Calculations on Mo3SnSe8 (Pmm2) (on the lattice of Mo3SnS8) with GGA-PBE yield a computed E_g of 0.00 eV.
With HSE06@PBE, we obtain for Cd3HgTe4 (Pm) ([010] axis strained uniaxially by -1.5%) a computed E_g of 0.85 eV. When Cd0.75Hg0.25Te (alloy, F-43m) is measured, the optical gap is 1.15 eV (film, electrodeposited as x = 0.72, annealed at 300 C with Hg loss, optical absorption).
With r²SCAN, we obtain for KScTi2O6 (P4/mmm) a computed smallest direct gap of 2.275 eV.
With DFT-LDA, we obtain for CdGe2I6 (P-3m1) (+0.75% [11-20]/[1-100] shear strain) (remark: doubtful) an electron effective mass of 0.54 mₑ.
With GGA-PBEsol, we obtain for TiSnS4 (Pc) (under biaxial strain of +2.4% in the (001) plane) a cell volume per atom of 19.6 Å³/atom.
With GGA-PBEsol, we obtain for a 2D sheet of WTe2 (uniaxially strained in-plane by +1.6%, normal to a shortest lattice vector, remaining dimensions unchanged) a strain energy per atom of 2.494 meV per atom and a uniaxial stress (tension positive) of 1.495 N/m.
Calculations on NaCl-type NaI (under biaxial strain of +1.6% in the (110) plane) with PET-OMat-S (machine-learned potential) yield a cell volume per atom of 35.6 Å³/atom. As measured, unstrained NaI (Fm-3m) has a volume of 33.90 Å³/atom (diffraction).
With revPBE, we obtain for Cu2Se (Cmcm) (in the unit cell of Cu2S) an average DOS within approximately ±0.2 eV of the Fermi level of 0.070 states/eV per atom.
Calculations on Mg5CdO6 (C2/m) (+0.75% biaxial strain in the (001) plane) with GGA-PBE yield an electron effective mass of 0.32 mₑ.
With r2SCAN+rVV10, we obtain for In2B3N3As2 (R3m) a formation energy of 0.09 eV atom⁻¹.
With GGA-PBEsol, we obtain for LaS (Fm-3m) (on the lattice of LaSe) a ⟨d_NN⟩ of 3.009 Å and an average S-site bond length (6 nearest neighbors) of 3.009 Å.
With GGA-PBEsol, we obtain for GaAlN2 (P3m1) (P3m1-ordered, unlike-pair fraction 50%) an energy measured from that of the P3m1 ordering with an unlike-pair fraction of 25% of 1.442 meV per atom.
With HSE06@PBE, we obtain for AuSbSSe (R3m) (at 3 GPa) a computed smallest direct gap of 1.951 eV.
With r²SCAN, we obtain for MnFePd3Ni3 (Pmmm) ([010] axis strained uniaxially by +1.6%) a magnetic moment per atom of 1.30 μB per atom.
With PET-OMat-S (machine-learned potential), we obtain for CuCrO2 (C2/m) (under biaxial strain of +1% in the (001) plane) (remark: doubtful) a strain energy per atom of 1.564 meV per atom and an average in-plane stress (σ_xx + σ_yy)/2 (tensile > 0) of 2.187 GPa.
With GGA-PBE, we obtain for Ge2Si (Fm-3m) a minimum optical phonon frequency ω_min at the Γ point (imaginary modes negative) of 127.1 cm^-1.